[HSE06+D3] C4F6 (R-3m, #166): volume per atom = 14 Å³ per atom
[LDA] TiIr (P4/mmm): volume per atom = 14 Å³ per atom; vs measured: volume 15.21 Å³/atom (diffraction)
[PET-OMat-S (machine-learned potential)] Nb10W (C2/m, #12): volume per atom = 18 Å³ per atom
[PBEsol] Fe3Mn3Pt2Ni2 (Pm): volume per atom = 12 Å³ per atom